First-principles data

Crystal & Space group & System & Method & Calculated minimum vertical band gap [eV] & lab value \\
\hline
rock-salt NaCl & #225 & at 2 GPa & r2SCAN & 6.322 & NaCl (rock-salt, Fm-3m) at ambient pressure: band gap = 8.5 eV (approximate) \\
zinc-blende BP & #216 & at 10 GPa & GW (G₀W₀@PBE) & 4.410 & BP (F-43m): smallest direct gap = 4.25 eV (film, photo- and electroreflectance) \\